Compound  Symmetry  System  Theory  Volume per atom [A^3/atom]  expt.
YAg4Al2  I4/mmm  -  r2SCAN  18.3  -
Co2Al5  P63/mmc  -  r2SCAN  13.5  volume = 13.67 Å³/atom (diffraction)
LiTaO2  R3m  -  r2SCAN  9.6  -
Hf2MnSi2  P4/mbm  -  r2SCAN  16.3  -
TiFePt2  I4/mmm  -  r2SCAN  14.4  -
Tl2Sn2S5  C2/c  -  r2SCAN+rVV10  26.0  volume = 25.97 Å³/atom (diffraction)
Zn2Sn2Sb3N  C2  -  r2SCAN  25.8  -
Al3BC  P63/mmc  -  r2SCAN  12.1  -
MgMnN2  R-3m  -  r2SCAN  9.0  -
Ga2VO4  P4122  -  r2SCAN+U+rVV10  10.3  -
V3Co3Ga2  R3m  -  r2SCAN  12.3  -
Na2SiP2  Ibam  -  r2SCAN  21.7  -
V2Al  Fmmm  -  r2SCAN  13.9  -
KNi2S2  I4/mmm  -  r2SCAN  18.0  volume = 18.44 Å³/atom (diffraction)
Zr2Ta3Ge4  Pnma  -  r2SCAN  17.4  -
aeschynite-type YCrWO6  -  -  r2SCAN  11.4  -
Zr2Nb2C3  R-3m  -  r2SCAN  13.5  -
Cd3In2Se6  R3  -  r2SCAN+rVV10  28.8  -
cubic perovskite BaNbO3  -  -  r2SCAN  13.8  volume = 13.18 Å³/atom (diffraction)
V3Si2O8  P21/c  -  r2SCAN  10.9  -
CaLaFeMoO6  Pc  -  r2SCAN+U  12.2  -
MgHgSe2  I-42d  -  r2SCAN+rVV10  27.4  -
Zr2Zn2Al  P4/mbm  -  r2SCAN  18.1  -
Cu2TeS  Pca21  -  r2SCAN  18.6  -
NaMn3Se6  P-3m1  -  r2SCAN+rVV10  20.7  -
SrFeSbO5  C2/c  -  HSE06  13.8  -
CrB-type NdGa  -  no spin  r2SCAN  26.4  NdGa (Cmcm): volume = 26.04 Å³/atom (diffraction)
FePt2  I4/mmm  -  r2SCAN  14.4  -
SnVO2  C2/m  -  r2SCAN  13.6  -
BaLa2Se4  I-42d  -  HSE06  28.5  -
AlSI  P21/c  -  r2SCAN  31.4  -
chalcopyrite MgSiP2  I-42d  -  r2SCAN  20.9  volume = 20.65 Å³/atom (diffraction)